First-principles data

[r2SCAN] Ba-Rh-Pb compound BaRh₃Pb₆ (space group #63): formation energy = -0.33 eV per atom
[r2SCAN] cobalt gold sulfide Co₂AuS₄ (space group #227): formation energy = -0.38 eV per atom
[r2SCAN] neodymium hexaboride (space group #221): formation energy = -0.54 eV per atom; vs expt.: formation enthalpy = -327 kJ/mol (at 298 K)
[r2SCAN+rVV10] Cs-Ca-Eu-Bi compound Cs₂CaEuBi₂ (space group #115): formation energy = -0.89 eV per atom
[r2SCAN+rVV10] K4La3AcSe8 (space group R-3m): formation energy = -2.09 eV per atom
[r2SCAN] Sc3Zr3IrTe2 (space group P-62m): formation energy = -0.85 eV per atom
[r2SCAN+rVV10] NSe2 (space group P1): formation energy = 0.05 eV per atom
[r2SCAN] sodium rhodium uranium sulfide NaRhUS₃ (space group #63): formation energy = -1.31 eV per atom
[r2SCAN+U] barium lanthanum iron oxide Ba₆La₂Fe₄O₁₅ (space group #9): formation energy = -2.73 eV per atom
[r2SCAN] Sc₃Se₂S₂ (space group #12): formation energy = -2.08 eV per atom
[r2SCAN] TlBa₂Cu₂AmO₇ (space group #25): formation energy = -1.97 eV per atom
[r2SCAN] chromium(II) phosphide (space group #62): formation energy = -0.45 eV per atom
[r2SCAN+rVV10] barium cerium copper telluride Ba₂CeCu₂Te₅ (space group #12): formation energy = -1.32 eV per atom
[r2SCAN] La2Ru2Ge2B (space group C2/m): formation energy = -0.77 eV per atom
[r2SCAN] ordered Ba₀.₅Sr₀.₅B₆ (space group #225): formation energy = -0.51 eV per atom
[r2SCAN] potassium thallium tin fluoride KTlSn₂F₆ (space group #15): formation energy = -2.43 eV per atom